At the PBE level, tetragonal ordered CdS₀.₅Se₀.₅ (space group P4̄m2, No. 115) shows a volume of 27.9 Å³/atom.

At the LDA level, monoclinic NbVWS₈ (space group Cm, No. 8) shows a volume of 24.9 Å³/atom.

At the RPBE level, orthorhombic ordered MnGa₀.₅Al₀.₅ (space group Pmmm, No. 47) (spin-restricted) shows a volume of 12.7 Å³/atom.

At the r2SCAN level, wurtzite InP shows a volume of 25.7 Å³/atom. In experiments on InP (F-43m), the volume is 25.41 Å³/atom (diffraction).

According to rigid-ion Morse (force field), GeSi3O8 (space group C2) has a volume of 14.5 Å³/atom.

According to MACE-MPA-0 (machine-learned potential), hexagonal SbInS₂ (space group P6̄m2, No. 187) has a volume of 26.9 Å³/atom.

At the optB88-vdW level, cubic CsCdCl₃ (space group Pm3̄m, No. 221) shows a volume of 29.7 Å³/atom. Measurements on it find a volume of 28.12 Å³/atom (diffraction).

According to PBE, CoCdO3 (space group Pnma) has a volume of 10.4 Å³/atom.

According to PET-OMAD-S (machine-learned potential), Ti4Fe2O (space group C2/m) (+1% biaxial strain in the (001) plane) has a volume of 12.8 Å³/atom. Measurements on unstrained Ti4Fe2O (Fd-3m) find a volume of 12.82 Å³/atom (diffraction).

According to PBEsol, cubic Na₃YBr₆ (space group Fm3̄m, No. 225) has a volume of 33.7 Å³/atom.

At the PBEsol level, theta-Al₂O₃ shows a volume of 9.4 Å³/atom. Measurements on it find a volume of 9.37 Å³/atom (diffraction).

According to optB88-vdW, h-BN (space group P6₃/mmc, No. 194) (-3% (0001) biaxial strain) has a volume of 8.4 Å³/atom. In experiments on unstrained BN (P63/mmc), the volume is 9.04 Å³/atom (diffraction).

At the PET-OMAD-S (machine-learned potential) level, trigonal LaYS₃ (space group P3m1, No. 156) (uniaxial strain ∥ [0001]: +3.6%) shows a volume of 24.6 Å³/atom.

According to r2SCAN, monoclinic WHf₂SiO₈ (space group Pm, No. 6) has a volume of 11.0 Å³/atom.

At the PBE level, γ-Ge₃N₄ shows a volume of 10.4 Å³/atom.

At the r2SCAN level, tetragonal AgTiCo₆C₂ (space group P4/mmm, No. 123) (remark: doubtful) shows a volume of 10.9 Å³/atom.

At the MACE-MPA-0 (machine-learned potential) level, rhombohedral ordered Sc₀.₆In₀.₄N (space group R3̄m, No. 166) shows a volume of 12.0 Å³/atom.

According to GFN1-xTB (tight binding), WMoS2Se2 (space group P3m1) has a volume of 18.2 Å³/atom.

According to PBE, rhombohedral ZnSiO₃ (space group R32, No. 155) has a volume of 9.2 Å³/atom. Experiment gives ZnSiO3 (C2/c) a volume of 11.05 Å³/atom (diffraction).

At the PBEsol level, 3R-CuRhO₂ shows a volume of 11.5 Å³/atom. When it is measured, the volume is 11.71 Å³/atom (diffraction).

At the PET-OMat-S (machine-learned potential) level, Sn2HfTiO6 (space group I4mm) shows a volume of 14.0 Å³/atom.

According to MACE-MPA-0 (machine-learned potential), monoclinic Ta₃Ti₂C₅ (space group C2/m, No. 12) (uniaxial strain ∥ [010]: +1.5%) has a volume of 10.9 Å³/atom.

At the PW91 level, cubic MnZn (space group Pm3̄m, No. 221) shows a volume of 13.3 Å³/atom. Experiment gives it a volume of 14.47 Å³/atom (diffraction).

According to PET-OMat-S+D3(BJ) (machine-learned potential), trigonal InGaSeS (space group P3m1, No. 156) (at 4 gigapascals) has a volume of 23.1 Å³/atom.

At the LDA level, orthorhombic ordered Sn₀.₅Ge₀.₅O₂ (space group Cmmm, No. 65) (uniaxial strain ∥ [100]: +3%) shows a volume of 10.6 Å³/atom.

At the PBEsol level, NaSr2O6I (space group Fm-3m) shows a volume of 13.3 Å³/atom.

At the EAM (force field) level, tetragonal PdPt₃ (space group P4/mmm, No. 123) shows a volume of 14.9 Å³/atom.

According to PET-OMAD-S (machine-learned potential), InBGaAl2As5 (space group R3m) has a volume of 22.0 Å³/atom.

At the PET-MAD-S 1.6 (machine-learned potential) level, tetragonal Pb₂ZrTiO₆ (space group I4mm, No. 107) shows a volume of 13.6 Å³/atom.

At the PET-OMAD-S (machine-learned potential) level, TiPO4 (space group Cmcm) (-1% biaxial strain in the (010) plane) shows a volume of 10.5 Å³/atom. In experiments on unstrained TiPO4 (Cmcm), the volume is 11.09 Å³/atom (diffraction).

At the MACE-MPA-0+D3(BJ) (machine-learned potential) level, rhombohedral AgLiCl₂ (space group R3̄m, No. 166) (uniaxial strain ∥ [0001]: -0.5%) shows a volume of 18.6 Å³/atom.

At the PBEsol level, orthorhombic Cs₂Ba₂Cl₃Br₃ (space group Pmm2, No. 25) shows a volume of 43.9 Å³/atom.